{"compound": "NaBiHf2O6", "space_group": "R3", "system": "+1% uniaxial strain along [11-20]", "method": "MACE-MPA-0 (machine-learned potential)", "volume per atom [Å^3/atom]": 13.8}
{"compound": "Pt2YLa", "space_group": "#38", "method": "GAM", "volume per atom [Å^3/atom]": 24.9}
{"compound": "Nb2SrBa3O9", "space_group": "#164", "system": "-1.5% biaxial strain parallel to (10-10)", "method": "HSE06", "volume per atom [Å^3/atom]": 15.3, "experiment": "unstrained Nb2SrBa3O9 (P63/mmc): volume = 16.33 Å³/atom (diffraction)"}
{"compound": "Sc4As3S", "space_group": "#65", "method": "r2SCAN", "volume per atom [Å^3/atom]": 19.8}
{"compound": "Ba2Mg2P2O", "space_group": "P63/mmc", "method": "PBEsol", "volume per atom [Å^3/atom]": 23.1}
{"compound": "Ga3MgCa", "space_group": "#119", "method": "HSE06", "volume per atom [Å^3/atom]": 21.0}
{"compound": "ZnSbAs2", "space_group": "#8", "method": "r2SCAN", "volume per atom [Å^3/atom]": 22.3}
{"compound": "CaMgAl", "space_group": "Imma", "method": "SevenNet-0 (machine-learned potential)", "volume per atom [Å^3/atom]": 24.4}
{"compound": "ZnS (zinc monosulfide)", "space_group": "#156", "system": "-2% biaxial strain parallel to (11-20)", "method": "r2SCAN+rVV10", "volume per atom [Å^3/atom]": 18.9, "experiment": "unstrained ZnS (4-layer polytype, P63mc): volume = 19.81 Å³/atom (diffraction)"}
{"compound": "RaP2O6", "space_group": "#162", "method": "PBEsol", "volume per atom [Å^3/atom]": 12.1}
{"compound": "AlInO3", "space_group": "#148", "method": "PET-OMAD-S (machine-learned potential)", "volume per atom [Å^3/atom]": 10.6}
{"compound": "Sr2Ca2Mg2P2BiSb", "space_group": "Cm", "method": "PBEsol", "volume per atom [Å^3/atom]": 28.1}